{"compound": "MgSc3Se", "space_group": "Cmmm", "method": "BEEF-vdW", "density of states within about 0.2 eV of the Fermi level [states/eV per atom]": 0.886}
{"compound": "MgCdCu2Te4", "space_group": "I-4m2, #119", "method": "DFT-r2SCAN", "density of states within about 0.2 eV of the Fermi level [states/eV per atom]": 0.547}
{"compound": "Tl5Sn3", "space_group": "P4/mmm, #123", "method": "DFT-PBEsol", "volume [Å³/atom]": 28.0}
{"compound": "CuBiW2O8", "space_group": "P1, #1", "method": "sX-LDA", "computed band gap [eV]": 2.38, "measured": "band gap = 1.8 eV (powder, UV-visible absorption)"}